Computed values

When Nb4BPSe2 (P-3m1, trigonal) is calculated with SevenNet-l3i5 (machine-learned potential) (remark: doubtful: it relaxed to a cell whose proportions differ from the given one's by over 8%; without LO-TO splitting), the top zone-centre optical mode is 527 cm^-1. We ran PET-OMat-S (machine-learned potential) on SbSe3 (P4/mmm, tetragonal) (under +5.4% shear between [001] and [100]) (remark: without LO-TO splitting) and found that its top zone-centre optical mode is 110 cm^-1. We ran LDA on Ge5Si (P-3m1, trigonal) (remark: without LO-TO splitting) and found that its top zone-centre optical mode is 388 cm^-1. We ran PET-OMat-S (machine-learned potential) on Sc3Ga2AlN6 (Cm) (remark: without LO-TO splitting) and found that its top zone-centre optical mode is 734 cm^-1. We ran SevenNet-0 (machine-learned potential) on ScInZn4O7 (P6_3/mmc, hexagonal) (remark: without LO-TO splitting) and found that its top zone-centre optical mode is 640 cm^-1. We ran optB88-vdW on TaSi (P63/mmc) (remark: without LO-TO splitting) and found that its top zone-centre optical mode is 452 cm^-1. When LuLaCO (R3m, rhombohedral) is calculated with SevenNet-0 (machine-learned potential) (remark: without LO-TO splitting), the top zone-centre optical mode is 492 cm^-1. We ran PBE+D3 on CdI2-type MgBr2 (P-3m1) (+1% biaxial strain in the (0001) plane) (remark: without LO-TO splitting) and found that its top zone-centre optical mode is 290 cm^-1. We ran PET-OMAD-S (machine-learned potential) on Ti3VSi4 (Pmmm, orthorhombic) (remark: without LO-TO splitting) and found that its top zone-centre optical mode is 407 cm^-1. We ran r2SCAN on La2GeSiO7 (Cm, monoclinic) (remark: without LO-TO splitting) and found that its top zone-centre optical mode is 969 cm^-1. When AlIrRuTi (P4mm, tetragonal) (uniaxial strain ∥ [110]: -1%) is calculated with PBEsol (remark: without LO-TO splitting), the top zone-centre optical mode is 409 cm^-1. When hexagonal titanium diboride (-2% (11-20) biaxial strain) is calculated with SevenNet-0 (machine-learned potential) (remark: without LO-TO splitting), the top zone-centre optical mode is 891 cm^-1. We ran LDA on B1 scandium mononitride ((001) plane strained biaxially by +3%, remaining dimensions unchanged) (remark: without LO-TO splitting) and found that its top zone-centre optical mode is 323 cm^-1. Experimentally, ScN (Fm-3m) has a highest zone-centre phonon of 340.7 cm⁻¹ (film, spectroscopic ellipsometry). When CaK2C2O6 (R-3m, rhombohedral) ([1-100] axis strained by +4.5%, remaining dimensions unchanged) is calculated with PBEsol (remark: without LO-TO splitting), the top zone-centre optical mode is 1401 cm^-1. In the lab, unstrained CaK2C2O6 (R-3m) shows a highest zone-centre phonon of 1401 cm⁻¹ (Raman spectroscopy). When AlTa (P4/mmm, tetragonal) ([001] axis strained by +2%, remaining dimensions unchanged) is calculated with PBEsol (remark: without LO-TO splitting), the top zone-centre optical mode is 282 cm^-1. We ran PET-OMat-S (machine-learned potential) on rock-salt TiC (Fm-3m) (+3% biaxial strain in the (111) plane, other dimensions held) (remark: without LO-TO splitting) and found that its top zone-centre optical mode is 419 cm^-1. We ran PBE on β-strontium dibromide (Fm-3m, cubic) (remark: without LO-TO splitting) and found that its top zone-centre optical mode is 107 cm^-1. When RuNiTi2 (P4/mmm) is calculated with PET-OMat-S (machine-learned potential) (remark: without LO-TO splitting), the top zone-centre optical mode is 333 cm^-1. We ran MACE-MPA-0 (machine-learned potential) on CoPtFe3 (P4mm, tetragonal) (remark: without LO-TO splitting) and found that its top zone-centre optical mode is 253 cm^-1. We ran vdW-DF2 on hcp hafnium metal (P6_3/mmc, hexagonal) (remark: without LO-TO splitting) and found that its top zone-centre optical mode is 97 cm^-1. We ran PBEsol on AlGa2InP4 (Amm2, orthorhombic) (-3% (100) biaxial strain) (remark: without LO-TO splitting) and found that its top zone-centre optical mode is 439 cm^-1. When ordered Ta0.5Nb0.5O2 (Cmmm, orthorhombic) is calculated with PBEsol (remark: without LO-TO splitting), the top zone-centre optical mode is 678 cm^-1. We ran vdW-DF-cx on wurtzite GaSb (P63mc) (-1.5% uniaxial strain along [0001]) (remark: without LO-TO splitting) and found that its top zone-centre optical mode is 227 cm^-1. As measured, unstrained GaSb (zinc blende, F-43m) has a highest zone-centre phonon of 225.6 cm⁻¹ (Raman scattering). When InMgGe (F-43m, cubic) is calculated with LDA (remark: without LO-TO splitting), the top zone-centre optical mode is 181 cm^-1.